Task: estimate the GFN1-xTB (tight binding) result for CoNi4Si10 (No. 71) (biaxial ε∥ = -2%, (100) plane).
Answer: cell volume per atom 14 Å^3/atom

Task: estimate the LDA result for sodium selenide (Na2Se) (No. 194) (0.5 GPa).
Answer: theoretical Eg^dir 0.895 eV

Task: estimate the PET-OMat-S (machine-learned potential) result for CoNiGeSi (P21/m) (remark: without LO-TO splitting).
Answer: highest-frequency Γ mode without LO–TO splitting 397 1/cm

Task: estimate the GGA-PBE result for Be2ZnCd3SSe5 (No. 156).
Answer: cell volume per atom 24 Å^3/atom

Task: estimate the MACE-MPA-0 (machine-learned potential) result for tin disulfide (SnS2) (No. 74) (remark: doubtful: it includes the strain energy of another functional's geometry).
Answer: total energy with respect to the I4/m structure 111.9 meV atom⁻¹

Task: estimate the LDA result for TlO4Cl (No. 216) (biaxial ε∥ = +1.5%, (110) plane).
Answer: cell volume per atom 17 Å^3/atom
Experiment gives unstrained TlO4Cl (F-43m) a volume of 18.36 Å³/atom (diffraction).

Q: What does MS2 give for Mo2SeTe3 (No. 6) (biaxial ε∥ = +2%, (001) plane)?
A: The mean density of states in a window of roughly ±0.4 eV centred on EF is 0.356 states/eV per atom.

Q: What does r²SCAN give for Ge2Si (I-4m2) (-2% biaxial strain in the (110) plane)?
A: The out-of-plane strain normal to (110) is 1.402 %.

Q: What does r²SCAN give for zinc blende germanium carbide (+1.2% strain applied along the [111] axis)?
A: The static εr is 11.

Q: What does GGA-PBEsol give for GaAlAs2 (No. 156) (+4.5% (0001) biaxial strain, out-of-plane dimension fixed) (remark: doubtful: the gap is so narrow that the bands may be inverted)?
A: The harmonic mean of the directional hole effective masses is 0.080 m₀.

Task: estimate the PBE+U result for RbK3V2F12 (No. 115).
Answer: ΔHf -3.2 eV/atom

Q: What does GGA-PBE give for Ge5Si6 (No. 15) (6 GPa)?
A: The mean density of states in a window of roughly ±0.4 eV centred on EF is 0.390 states/eV per atom.

Task: estimate the rVV10 result for Sc3RuIr2P3 (No. 38).
Answer: mean density of states in a window of roughly ±0.2 eV centred on EF 0.510 states/eV per atom

Q: What does LDA give for CaCu2Ge2 (No. 139)?
A: The cell volume per atom is 16 Å^3/atom.

Q: What does GFN1-xTB (tight binding) give for rutile (titanium dioxide) (-1% strain applied along the [001] axis)?
A: The cell volume per atom is 9 Å^3/atom.
As measured, unstrained TiO2 (P42/mnm) has a volume of 10.38 Å³/atom (diffraction).

Q: What does PBE0@PBE give for an atomically thin sheet of Ge2CO2?
A: The theoretical Eg^dir is 3.881 eV.

Task: estimate the LDA result for Na2TaNbO6 (No. 146) (remark: doubtful).
Answer: harmonic mean of the directional hole effective masses 3.285 m₀

Q: What does revPBE give for an atomically thin sheet of W3Se5S (in-plane εxx = εyy = +1%) (remark: doubtful)?
A: The VBM depth below vacuum is 5.0 eV.

Q: What does PET-OMat-S+D3(BJ) (machine-learned potential) give for Cu2HgSiTe4 (No. 5)?
A: The configurational energy (I-42m ordering taken as zero) is 21.05 meV atom⁻¹.

Task: estimate the PET-MAD-S 1.6 (machine-learned potential) result for TiSiC2 (No. 156) (+1% strain applied along the [0001] axis).
Answer: lowest q = 0 optical phonon frequency ν_opt (minus sign if imaginary) 231.5 1/cm

Q: What does rev-vdW-DF2 give for Sc2Ge2Te5 (No. 164) (biaxial ε∥ = +1%, (0001) plane) (remark: doubtful)?
A: The conduction-band effective mass is 0.47 m₀.

Task: estimate the MACE-MPA-0 (machine-learned potential) result for Hf4AuAgAl6 (C2/m) (-2% biaxial strain in the (001) plane).
Answer: strain energy per atom 13.17 meV atom⁻¹ and mean in-plane stress σ∥ (positive = tensile) -6.163 GPa

Q: What does r²SCAN give for TaNbC2 (P-6m2) (+2.25% biaxial strain in the (10-10) plane) (remark: doubtful: it includes the strain energy of another functional's geometry)?
A: The strain energy per atom is 12.42 meV atom⁻¹.

Q: What does GW (G0W0@PBE) give for rhombohedral lithium niobate (No. 161)?
A: The theoretical VBM–CBM gap is 5.0 eV.
Experiment gives it an optical gap of 3.8 eV (single crystal, onset of fundamental absorption, approximate).